Simulation summary

[an independent-particle absorption spectrum (r2SCAN, shifted to HSE06's gap)] Li3Cu2In5O10 in P2/m, no. 10: electronic permittivity by independent particles = 3.86, long-wave birefringence by independent particles = 0.136, long-wave refractive index by independent particles = 1.97, spread of the onset of absorption between polarisations = 0.89 eV, calculated height of the onset of absorption above the band gap = 2.28 eV
[r2SCAN] TmPt2B in P6222: density = 14.92 g/cm³, energy above competing phases = -68 meV/atom, states at Fermi level = 0.19 per eV per atom
[Boltzmann equation in PET-MAD, on a structure that the potential relaxed and DFT didn't] LiPbIO6 in P-31c, no. 163, temperature: 300: mean lattice thermal conductivity at 300 K by the Boltzmann equation in a learned potential = 9.08 W/(m K), lattice thermal conductivity in its best direction at 300 K by the Boltzmann equation in a learned potential = 11.63 W/(m K), lattice thermal conductivity in its worst direction at 300 K by the Boltzmann equation in a learned potential = 7.80 W/(m K), ratio of the best direction's lattice thermal conductivity to the worst's at 300 K by the Boltzmann equation in a learned potential = 1.49, mean lattice thermal conductivity with one isotope of each element at 300 K by the Boltzmann equation in a learned potential = 9.10 W/(m K), mean width of the phonons, as a share of their frequency, at 300 K by the Boltzmann equation in a learned potential = 1.9 %
[r2SCAN] Li3SbO4 in C2/m, no. 12: energy of formation = -2.01 eV per atom
[HSE06] MgZnO2 in P-6m2: calculated band gap = 2.98 eV [experimental value: Mg0.5Zn0.5O (alloy): band gap = 4.5 eV (film)]
[r2SCAN] SrAlSi in P63/mmc, no. 194: net moment = 0.00 μB per atom
[HSE06] HgInGaSe2 in Pmn21, no. 31: calculated band gap = 1.45 eV
[r2SCAN] L12 ScIn3: volume = 22.6 Å³ per atom [experimental value: volume = 22.18 Å³/atom (diffraction)]
[r2SCAN] Sr2PtTiO6 in I4/m: density = 7.06 g/cm³, energy above competing phases = 0 meV/atom, cohesive energy = 5.69 eV/atom
[r2SCAN+rVV10] hexagonal BaTiS3 in P63/mmc, no. 194: energy of formation = -1.97 eV per atom
[r2SCAN] Pr4Sc3Rh5O18 in P21: static permittivity = 18.6
[PBEsol] SrIn6Al in Fm-3m, no. 225: density = 6.56 g/cm³, states at Fermi level = 0.53 per eV per atom
[r2SCAN] Cd(OH)F in Pmn21, no. 31: volume = 11.5 Å³ per atom
[r2SCAN+rVV10] NaTlRe2O8 in P-3m1, no. 164 (remark: without LO-TO splitting): top optical phonon = 1014 cm⁻¹
[r2SCAN] K3ReH6 in Fm-3m, no. 225: highest vibration at Γ, without the longitudinal shift = 1917 cm⁻¹, lowest optical vibration = -21 cm⁻¹
[r2SCAN+rVV10] 1T-ZrS2: density = 3.76 g/cm³, energy above competing phases = -55 meV/atom, cohesive energy = 5.84 eV/atom [experimental value: density = 3.87 g/cm³ (C6 (CdI2 type), 298 K), cohesive energy = 5.98 eV per atom (heats of formation)]